r2SCAN+U+rVV10 gives FeSb2C6O6F12 (#128) a magnetization M of 0.00 μ_B/atom.

HSE06 predicts that KBaAs (#216) has a calculated minimum vertical gap between the valence and conduction bands of 1.95 eV.

PBEsol gives MgV2CN2 (#194) a density of 5.11 g/cm3, an E_compound − E_competing phases of 113 meV/atom and a density of states at the Fermi level of 0.31 per eV per atom.

Boltzmann equation in PET-MAD, on a structure that the potential relaxed and DFT didn't gives SiC (#216) (temperature: 300, grain: 20) a direction-averaged lattice thermal conductivity at room temperature from the phonon BTE with a machine-learning interatomic potential of 485.16 W/mK, a largest principal value of the lattice thermal conductivity tensor at room temperature (machine learning interatomic potential, phonon BTE) of 485.16 W/mK, a lattice thermal conductivity along the least conductive direction at room temperature (BTE, machine-learned potential) of 485.16 W/mK, a ratio of maximum to minimum directional lattice thermal conductivity at room temperature from the Boltzmann transport equation with a machine learning interatomic potential of 1.00, a mean lattice contribution to the thermal conductivity at room temperature with all elements monoisotopic (Boltzmann equation, machine-learnt potential) of 549.89 W/mK and a mean relative phonon linewidth at room temperature (BTE, machine-learning potential) of 0.20 %. When it is measured, the thermal conductivity is 490 W/(m K) (β (3C), single crystal, 300 K).

r²SCAN predicts that LiBiS2 (#227) has a magnetization M of 0.00 μ_B/atom.

r²SCAN gives Au2SnSb (P-6m2) a calculated band gap Eg of 0.00 eV.

HSE06 with spin-orbit coupling gives InGeAsS (#160) (donors: 5, acceptors: 5, bias: 0.3) a calculated Eg^dir − Eg of 0.04 eV and a conduction-band density of states mass md* on the n-type side of 0.45 m_e.

r2SCAN+U gives MnFe2TiO6 (#146) a volume per atom of 10.5 Å³/atom.

r²SCAN gives a (211)-oriented surface of ErZr3Ru4 (#229) a specific surface energy of 2.35 J/m^2.

PBEsol gives RaThHg2Pb2 (#187) a ΔHf of -0.41 eV atom⁻¹.

r²SCAN gives Cd4ZnSe5 (#160) a calculated Kane parameter Ep for the transition across the lowest direct bandgap of 6.07 eV.

r2SCAN+rVV10 gives a (100)-oriented surface of ZrTeS (#12) a specific surface energy of 0.16 J/m^2.

QSGW with the vertex predicts that CaSnN2 (R-3m) has a vertex-corrected QSGW band gap of 3.16 eV and a minimum direct band gap from QSGW with vertex corrections of 3.21 eV. Experimentally, CaSnN2 (R-3m) has a band gap of 2.3 eV (UV-vis diffuse reflectance).

r²SCAN gives Hf2TiNbN4 (#119) a density of 10.51 g/cm3, a cohesive energy per atom of 7.07 eV atom⁻¹ and a density of states at the Fermi level of 0.415 per eV per atom.

r2SCAN+D4 gives Ge4Se3S (#2) a largest principal value of the lattice thermal conductivity tensor at room temperature from r²SCAN with van der Waals interactions of 7.0 W/mK.

r²SCAN predicts that ScVCoB6 (#10) has a volume per atom of 8.3 Å³/atom.

Boltzmann equation in PET-MAD, on a structure that the potential relaxed and DFT didn't gives ZnTiTeO6 (P42nm) (temperature: 300) a largest principal value of the lattice thermal conductivity tensor at room temperature (machine learning interatomic potential, phonon BTE) of 7.95 W/mK, a lattice thermal conductivity along the least conductive direction at room temperature (BTE, machine-learned potential) of 7.83 W/mK, a ratio of maximum to minimum directional lattice thermal conductivity at room temperature from the Boltzmann transport equation with a machine learning interatomic potential of 1.02, a mean lattice contribution to the thermal conductivity at room temperature with all elements monoisotopic (Boltzmann equation, machine-learnt potential) of 8.00 W/mK, an off-diagonal share of the lattice thermal conductivity at room temperature in an MLIP-based BTE calculation of 6.58 % and a fraction of the scattering of heat-carrying phonons arising from four-phonon (4ph) processes at room temperature in a Boltzmann transport calculation with a machine learning interatomic potential (MLIP) of 5.8 %.

r²SCAN predicts that a (211)-oriented surface of Fe2CoNi (#225) has a specific surface energy of 2.41 J/m^2.

r2SCAN+rVV10 predicts that Cd2ZnBe7Te10 (#5) has a bulk modulus B of 56 GPa.

HSE06 predicts that Sr3Ru2Sb4O18 (P-31m) has a calculated minimum vertical gap between the valence and conduction bands of 2.49 eV.

r2SCAN+rVV10 gives KSbSeS (#1) a volume per atom of 29.8 Å³/atom.

r²SCAN predicts that Li2CuSb (#194) has a ΔHf of -0.48 eV atom⁻¹.

r²SCAN gives a (111)-oriented surface of WRuSi (#62) a work function φ of 4.65 eV.

r²SCAN gives Sc3ZrC3O (#47) a ΔHf of -1.41 eV atom⁻¹.